First-principles data

| Formula | Symmetry | System | Method | Remark | Result | measured |
|---|---|---|---|---|---|---|
| Al$_2$InN$_3$ | P3m1, trigonal | (11-20) slab, 8.1 Å slab | HSE06@PBE | - | electron affinity χ 3.9 eV | - |
| TaNb3O10 | Pm | - | r²SCAN | - | energy of mixing ΔE$_{mix}$ (reference states: Ta$_2$O$_5$ and Nb$_2$O$_5$, both in space group Pbam) 0.749 meV per atom | - |
| B3 ZnO | - | (110) slab, 6.4 Å slab | GGA-PBEsol | - | computed band gap 1.3 eV | bulk ZnO (zinc blende, F-43m): band gap 3.27 eV |
| GaAlCdS$_4$ | P2, monoclinic | antimony on the cadmium site (Sb$_\text{Cd}$) (site 2 of 2), 1 of 4 replaced | GGA-PBE | - | a 5.816 angstrom; unit-cell parameter b 9.977 angstrom; unit-cell parameter c 5.818 angstrom; average distance from the dopant site to its 4 nearest neighbors 2.715 angstrom; change in average atomic volume 3.005 % | - |
| IrMo | P-6m2, hexagonal | - | PW91 | doubtful: it includes the strain energy of another functional's geometry | E$_f$ -0.2 eV per atom | - |
| Al$_2$LiNaO$_4$ | C2/m, monoclinic | - | SevenNet-0 (machine-learned potential) | - | cell volume per atom 9 Å³/atom | - |
| Ba2CaWO6 | I4/m | - | HSEsol | - | computed largest energy gap near the Fermi level 4.313 eV; computed occupied-unoccupied gap 4.313 eV | band gap 3.6 eV (powder, diffuse reflectance) |
| PbSn$_2$Si | Pmm2, orthorhombic | - | GGA-PBE | - | density of electronic states g(E) within roughly 0.4 eV on either side of the Fermi level 0.172 states/eV per atom | - |
| Al5PAs4 | R3m | (11-20) surface, 6.0 Å film | rev-vdW-DF2 | - | electron affinity χ 5.2 eV | - |
| Ru$_2$NbTi | P4/mmm, tetragonal | (110) slab, 6.5 Å slab | r²SCAN | doubtful | density of electronic states g(E) within roughly 0.2 eV on either side of the Fermi level 0.682 states/eV per atom | - |
| TaVO5 | Pmn21 | (100) surface, 9.4 Å film | r²SCAN | - | E$_{surf}$ 0.7 J m⁻² | - |
| cristobalite-like GeSe2 | I-42d | (110) surface, 10.2 Å film | HSE06@PBE | - | electron affinity χ 4.4 eV | - |
| BiNaSSe | R3m, rhombohedral | (11-20) slab, 8.3 Å slab | revPBE | - | electron affinity χ 3.0 eV | - |
| NbS$_2$ | P6$_3$/mmc, hexagonal | - | PBE+D3(BJ) | doubtful | density of electronic states g(E) within roughly 0.4 eV on either side of the Fermi level 0.678 states/eV per atom | - |
| LaLuO3 | P3m1 | (11-20) surface, 5.6 Å film | PBE+D3 | - | ionization energy 3.9 eV | - |
| Ag$_3$Mg | I4/mmm, tetragonal | - | GGA-PBEsol | - | density of electronic states g(E) within roughly 0.4 eV on either side of the Fermi level 0.285 states/eV per atom | - |